DFT results

When CsMgF3 (Pm-3m) is calculated with r2SCAN0, the calculated E_g^dir is 10.59 eV, the density ρ is 4.91 g/cm³ and the energy relative to competing phases is 54 meV/atom.
When IN3Na2 (P2_1/c) is calculated with r2SCAN+rVV10, the volume is 20.1 Å³/atom.
We ran r²SCAN on Ag2Cs4Te3 (Fmm2) and found that its enthalpy of formation is -0.89 eV per atom.
We ran r²SCAN on InMgSc2 (Fm-3m) and found that its shear modulus is 36 GPa and its Young's modulus of elasticity is 91 GPa.
When Cl5RbSr2 (I4/mcm) is calculated with r2SCAN+rVV10, the calculated E_g^dir is 5.91 eV.
When Sn (C2/m) is calculated with GGA-PBE, the density ρ is 5.48 g/cm³, the energy relative to competing phases is 37 meV/atom, the atomisation energy per atom is 3.13 eV per atom and the DOS(E_F) is 0.14 per eV per atom. Experimentally, Sn (tetragonal, I41/amd) has a cohesive energy of 3.14 eV per atom. Experimentally, Sn (white tin, I41/amd) has a density of 7.29 g/cm³ (288 K).
We ran r²SCAN on Sr4Fe4O11 (Pmmm) and found that its volume is 12.0 Å³/atom. When Sr4Fe4O11 (Cmmm) is measured, the volume is 12.17 Å³/atom (diffraction).
When O8Te3 (C2) is calculated with r2SCAN+rVV10, the enthalpy of formation is -1.03 eV per atom.
We ran r²SCAN on GeH6K2 (Fm-3m) and found that its density ρ is 2.15 g/cm³, its energy relative to competing phases is 86 meV/atom and its atomisation energy per atom is 2.26 eV per atom.
We ran r2SCAN+rVV10 on K2CoI4 (P21/m) and found that its volume is 39.4 Å³/atom.
When Na3Fe2O4 (C2/c) is calculated with r²SCAN, the enthalpy of formation is -1.62 eV per atom.
When CrO6V2 (Pc) is calculated with r2SCAN+U, the maximum on-site magnetic moment is 2.33 Bohr magnetons, the magnetic polarization J is 0.52 T and the lowest energy among non-FM spin configurations, referenced to FM is 1.2 meV per magnetic atom.
When SnTe3Tl4 (I4/mcm) is calculated with r²SCAN, the magnetic moment per atom is 0.00 μB/atom.
We ran r2SCAN+U+rVV10 fit to orders, mean field on Cl4MnTi (P2/m) and found that its mean-field Néel temperature T_N from energy mapping is 69 K.
When AgBr6KPd (R3) is calculated with an optimally tuned hybrid (PBE-based, with a spin-orbit correction), the calculated E_g^dir − E_g (optimally tuned hybrid) is 0.15 eV.
When BiLiO2 (Fdd2) is calculated with r2SCAN+rVV10, the magnetic moment per atom is 0.00 μB/atom.
When double perovskite La2MnNiO6 (P2_1/c) is calculated with r2SCAN+U, the maximum on-site magnetic moment is 2.99 Bohr magnetons, the abs((N_↑ − N_↓)/(N_↑ + N_↓)) at E_F is 100 % and the lowest energy among non-FM spin configurations, referenced to FM is 18 meV per magnetic atom. Experiment gives La2MnNiO6 (double perovskite) an ordered moment of 3 μB (ceramic, for Mn, neutron diffraction).
We ran r²SCAN on CuSb2Y (P4/nmm) (ISPIN = 1) and found that its enthalpy of formation is -0.70 eV per atom.
When Ba3Li4N6Sn2 (C2/m) is calculated with r2SCANh, the calculated E_g is 2.65 eV.
We ran r2SCAN+rVV10 on Sr3SnSe4 (P4/mmm) and found that its volume is 29.6 Å³/atom.
We ran r²SCAN on beta-NaFeO2-type CdGeN2 and found that its density ρ is 6.74 g/cm³, its energy relative to competing phases is -7 meV/atom and its atomisation energy per atom is 3.74 eV per atom.
We ran r2SCAN+D4 on AlClO (Pmmn) and found that its density ρ is 2.93 g/cm³ and its energy relative to competing phases is 6 meV/atom. Measurements on AlClO (Pmmn) find a density of 2.6 g/cm³ (powder, X-ray density, X-ray diffraction).
We ran r2SCAN+U+rVV10 on KMnO2 (P2_1/m) and found that its maximum on-site magnetic moment is 3.32 Bohr magnetons, its magnetic polarization J is 0.00 T and its lowest energy among non-FM spin configurations, referenced to FM is -47 meV per magnetic atom.
When U5N4S (R-3m) (compare: mixture) is calculated with BEEF-vdW, the DFT formation energy E_form (BEEF-vdW) is -1.319 eV per atom, the Bayesian error estimate for the energy of formation (BEEF-vdW) is 0.294 eV per atom, the spread of ΔE = E − E(competing-phase mixture) is 7 meV/atom and the ensemble fraction with E < E(competing-phase mixture) is 0.0 %.